compound  space group  system  functional  remark  result  observed
surface-bound BBB on silicon-terminated CoSi2(111)  -  -  rev-vdW-DF2  a pose that displaces a surface atom is lower  q_ads (Bader) -1.59 e; work function change upon adsorption at one adsorbate per 1.12 nm² 0.02 eV; harmonic ν_max of the adsorbate 1203 cm^-1  -
Si0.5Ge0.5(100)-(2×1) slab whose dimer atoms each carry one H  -  C atom (in C5H13AlO; bonded to 3 H and Al; one of 2 alike) of reacted AlMe2(OiPr) (inserted into a surface Ge-Si bond), coverage 0.82 per nm²  r2SCAN ΔSCF on r2SCAN+rVV10 geometries  its lab check passed, but had no case like this; one random arrangement of the alloy; other products may be lower  C 1s binding energy (referenced to the vacuum level of the adsorbate-free surface, calibrated to one measured line) 287.97 eV  -
the reaction CH3C(C)CCH3* → CH3C(C)CCH2* + H* on Ru(0001)  -  -  optB88-vdW//rev-vdW-DF2  not checked against measurements  energy change of the surface reaction, each species adsorbed on its own -0.26 eV  -
reaction step from Al(CH3)2* and MoF5* to Al(CH3)2F* and MoF4* on the Mo(110) facet  -  -  harmonic transition-state theory on RPBE//rev-vdW-DF2  a pose with a barely broken bond is lower; only an estimate, as no saddle converged  common logarithm of the rate constant of the back reaction in s⁻¹ per site, at 300 °C and unit coverages 3.3  -
WC  P-6m2  Mn on W's site  DFT (r2SCAN)  not checked against measurements  solution energy of Mn relative to bulk Mn and bulk W 1.59 eV  -
a-Al2O3/a-InGa3Zn2O8 stack  -  O atom (bonded to 1 Al at 1.74 Å, 1 Ga at 1.85 Å and 1 Zn at 2.01 Å; 4.0 Å from the defect's centre; 1.1 Å into the amorphous InGa3Zn2O8 from the interface) at an O vacancy with added 2 H (charge +4; 1.1 Å into the amorphous Al2O3 from the interface) in a stack  PBEsol ΔSCF on HSE06 geometries  atoms' shifts narrowly missed their lab check; one small model of the interface; includes a wider rearrangement of the stack; atoms move off their sites; the passivant doesn't stay bonded at the defect  core-level shift (CLS) of O 1s from its mean binding energy inside the pristine (defect-free) amorphous InGa3Zn2O8 0.66 eV; oxygen 1s chemical shift excluding final-state screening, referred to the average photoemission line inside the amorphous InGa3Zn2O8 film without the defect 0.17 eV; core-hole relaxation contribution to the O 1s chemical shift vs. the defect-free a-InGa3Zn2O8 interior average 0.49 eV  -
ZrO2:Dy (Pca2₁, 6.25% cation-site substitution, 1.56% of O sites vacant for charge balance)  -  stress-free, one quasi-random Zr30Dy2O63 cell, uniform polarization reversal with the polar and spacer layers swapping roles  HSE06 on r2SCAN+rVV10 geometries  not checked against measurements  energy barrier for polarization reversal 32.6 meV per formula unit  -
wurtzite GaN  P63mc  Ga on N's site, net spin 3 μB at charge +1 and 2 μB at charge 0  r2SCAN + one-dimensional multiphonon theory with HSE06 coupling  from an extrapolated curve; other routes probably dominate; such values missed their lab check badly, and real capture can be far faster  direct multiphonon-emission cross section for conduction-band electron capture at 300 K, q = +1 1.1e-16 cm²  -
an isolated pair of neutral Mg and Bi atoms  -  lowest electronic state found, spin-unrestricted  scalar-relativistic r2SCAN  -  excess of α over β electrons at an interatomic distance of 2 Å 1; excess of α over β electrons at an interatomic distance of 2.2 Å 1; excess of α over β electrons at an interatomic distance of 2.4 Å 1; excess of α over β electrons at an interatomic distance of 2.6 Å 3  -
c-Si  -  V_Si-C_Si complex, net spin 1 μB at charge -1 and 0 μB at charge -2  hybrid DFT (HSE06)  the spin is unsure  ΔQ (-1/-2) 4.23 amu^½ Å; maximum atomic displacement between charge states -1 and -2 0.43 angstrom  -
gas-phase dissociative ionization e⁻ + ZrMeCl → ZrMe⁺ + Cl + 2 e⁻  -  -  B2GP-PLYP-D3(BJ)//ωB97X-D3(BJ)  not checked against measurements; a ground state's spin is unsure  thermodynamic threshold (T = 0 K) 11.34 eV  -
bare (100) face of MgO  -  C atom (in C2H6N; bonded to 3 H and N; one of 2 alike) of the adsorbed product of the step SiMe3(NMe2) → SiMe3* + NMe2*, coverage 0.71 per nm²  r2SCAN on r2SCAN+rVV10 geometries  the product may have lower forms  ground-state Bader charge of C 0.38 e; C Bader charge (core-hole state, incl. hole charge) -0.75 e; core-hole-induced increase in the adsorbate's Bader electron count (overestimates CT) 0.11  -
anatase TiO2  -  point defect Ag_Ti  DFT (r2SCAN)  this charge state isn't settled  shortest Ag–O separation, defect charge +3 1.92 angstrom; Ag displacement from the ideal lattice site, charge state +3 0.17 angstrom  -
baddeleyite (ZrO2)  -  point defect Cr_i  DD-RSH-CAM  a lower state may be missing; this method missed its lab check on levels  PL FWHM (300 K, electron capture, initial charge +3) 0.82 eV  -
gaseous Hf(OMe)4(NCMe)⁺  -  doublet, cation of: (acetonitrile)tetramethoxohafnium  ωB97X-D3(BJ)  -  highest single-ligand methoxide spin population (Hirshfeld analysis) 0.94; Hirshfeld spin population on the acetonitrile ligand 0.00  -
a-InGaZnO (In:Ga:Zn = 1:1:4)  -  Zn atom (neighbours O at 2.02, 2.02, 2.03, 2.14 and 2.33 Å; nearest metal Zn at 2.83 Å), defect-free, quenched sample 1  r2SCAN ΔSCF  not checked against measurements; a learned potential made the glass  Zn 2p chemical shift in binding energy, referenced to the average of all Zn sites in the defect-free film 0.07 eV  -
molybdenum phosphide (MoP)  P-6m2  freestanding (10-10) thin film (t = 0.84 nm), 6 atomic layers, unlike faces with the top one P-terminated, with 9.7 Cl atoms/nm² adsorbed in an ordered layer on the top face  PBEsol on rescaled r2SCAN geometries  this method missed its lab check on elements' work functions  (Φ_top + Φ_bottom)/2 4.61 eV  -
reaction Rh(acac)(cod)* → Rh(CH3C(O)CHC(CH2)O)(cod)* + H* on Rh(111) precovered with 2.5 CH3 per nm²  -  1.57 nm² cell, acac: acetylacetonate, cod: 1,5-cyclooctadiene  rev-vdW-DF2  this method missed its lab check on clean surfaces' barriers; the search may have missed a lower arrangement of the layer  coverage-induced shift of the transition-state energy from its clean-surface value, both relative to the gas phase 0.22 eV  -
surface-bound CHCC on aluminum-terminated Al3Ti(110)  -  -  optB88-vdW//rev-vdW-DF2  the same calculation in rev-vdW-DF2 missed its lab check  ΔE_form (ref. CH4(g) and H2(g)) 3.97 eV  -
isolated Sr⁰–Cs⁰ atom pair  -  lowest electronic state found, relative to the separate atoms  scalar-relativistic ωB97M-V  not checked against measurements  two-body interaction energy at 0.35 Å separation 8156.4 eV; two-body interaction energy at 0.4 Å separation 5587.9 eV; two-body interaction energy at 0.45 Å separation 3993.7 eV; two-body interaction energy at 0.5 Å separation 2966.5 eV; two-body interaction energy at 0.6 Å separation 1731.0 eV; two-body interaction energy at 0.7 Å separation 1027.6 eV  -
a-InGaZnO (In:Ga:Zn = 3:1:2)  -  In atom (bonded to 6 O; 2.61 Å from the defect) at interstitial H (charge +1; as a hydroxyl; nearest metals In at 2.6 Å, In at 2.6 Å, In at 2.7 Å, In at 3.1 Å and In at 3.3 Å)  LAK on r2SCAN geometries  such values missed their lab check, which had only other elements; a learned potential made the glass  ¹¹⁵In quadrupolar coupling constant C_Q 182 MHz  -
the gas-phase oxidative addition Ru(CO)3 + CH4 → RuH(CH3)(CO)3  -  -  CCSD(T)//ωB97X-D3(BJ)  the same calculation in ωB97M-V missed its lab check on transition metals' reaction enthalpies  enthalpy change of the reaction at 298 K -61.3 kJ mol⁻¹  -
TS1 (Si(OH)2F-OSi(OH)3 + H3PO4, Si–O cleavage, SiO2 cluster model, aq.)  -  3 further explicit waters, etchant at 1 mol/L, associative path; at this point: Si-O forms  B3LYP-D4/C-PCM  -  Si(central)–O(leaving) bond length 1.615 angstrom; imag. freq. (abs. value) 162 cm^-1; d(Si–O) of the forming bond 2.293 angstrom; angle between the forming bond and the leaving-group bond 82 degrees  -
β-Si3N4(0001) (NH2: 6.0 nm⁻², NH: 6.0 nm⁻²)  -  band of the rock of NH2 bonded to Si (the higher in wavenumber of 2 such; 4 modes per cell) at the reacting site after the step N-H* + MoF6 → N-MoF5* + HF, 1.5 nm² cell  DFT (PBEsol)  such values missed their lab check in r2SCAN+rVV10; the product may have lower forms  intensity-weighted average harmonic wavenumber 866 cm^-1  -
rhodium interstitial in amorphous W50Si20N30  -  relaxed from the largest voids, mean over sites  RPBE on r2SCAN geometries  the same calculation in r2SCAN missed its lab check; a learned potential made the glass; single hops understate the barrier to diffusion  minimum single-hop barrier 1.26 eV; E_sol at the saddle point of the easiest hop, referenced to bulk Rh 1.46 eV  -
niobium bromide (Nb3Br8)  R-3m  -  r2SCAN+rVV10//rev-vdW-DF2  not checked against measurements; open d shells are described poorly without a U  heat of formation at 298 K from solid niobium and Br2 gas at 1 bar, with harmonic phonons -1.334 eV atom⁻¹  -
bare (100) face of TiN  -  reaction RuCp2 → C10H9Ru* + H* (by C-H scission, on the surface's metal atoms; RuCp2 = bis(cyclopentadienyl)ruthenium), 1.16 nm² cell  rev-vdW-DF2//r2SCAN+rVV10  not checked against measurements; a structure isn't fully relaxed  ΔE, separated reactants → adsorbed products 0.83 eV  -
vanadium nitride (V2N)  P-31m  Al in solid solution, rich limits set by the pure elements or spontaneous vacancies, ignoring other compounds  optB86b-vdW on r2SCAN geometries  the same calculation in r2SCAN missed its lab check  equilibrium activation energy for diffusion by the V vacancy mechanism, relative to its most stable site (V-rich limit) 5.32 eV; activation energy for V-vacancy-mediated diffusion at equilibrium under N-rich conditions, referenced to the most stable site 3.68 eV  -
thermal ALD of RhAl on Al/Rh-terminated RhAl(110) from Rh(CH2CHCH2)(CO)2, then AlH3(N(CH3)3)  -  doses: 10 Pa for 2 s then 100 Pa for 10 s, with 5 s purges  a mean-field microkinetic model on r2SCAN+rVV10//rev-vdW-DF2 (worse than guessing on published processes)  this model missed its lab check; the model has no sink for the precursor's carbon, so any that stays limits growth; the cycles deposit an excess of the co-reactant's metal, off the film's composition, with solid AlN favoured; the amount may depend on the film's assumed reach; the co-reactant alone keeps depositing its own metal  net per-cycle Al growth at 300 °C 11000 atoms/nm²; net per-cycle Rh growth at 300 °C 6.7 atoms/nm²; net per-cycle Al growth at 400 °C 470000 atoms/nm²; net per-cycle Rh growth at 400 °C 6.2 atoms/nm²  -
hafnium zirconium oxide (HfZrO4)  P2_1  point defect Al_i, an ordered alloy, with the pure elements as reservoirs  hybrid DFT (HSE06)  a lower state may be missing; not checked against measurements  energy of formation for net charge -1 with the electron chemical potential at the VBM 9.88 eV  -
iridium silicide (IrSi)  Pnma  (102) slab, outer planes as cut: Si/Ir/Si/Ir at depths of 0.0/0.1/0.4/1.0 Å, axes: 5.6 × 3.3 × 6.3 Å  r2SCAN+rVV10//rev-vdW-DF2  not checked against measurements  electron work function 5.14 eV  IrSi (Pnma): work function 5.08 eV (photoemission in UHV)
a-C:H with 36 at.% H (modeled as C96H54)  -  one NH3 molecule, at one cell's lowest site, centred 2.12 Å from the nearest atom of the undisturbed glass, closest contact H to C 2.11 Å, at rest  r2SCAN+rVV10  the glass is a bond-switching model; for the intact gas, which may also react with the glass  7th highest harmonic eigenfrequency of the guest with the glass immobilised 350 cm^-1; 8th highest harmonic eigenfrequency of the guest with the glass immobilised 320 cm^-1; 9th highest harmonic eigenfrequency of the guest with the glass immobilised 260 cm^-1; 10th highest harmonic eigenfrequency of the guest with the glass immobilised 250 cm^-1; 11th highest harmonic eigenfrequency of the guest with the glass immobilised 170 cm^-1; 12th highest harmonic eigenfrequency of the guest with the glass immobilised 110 cm^-1  -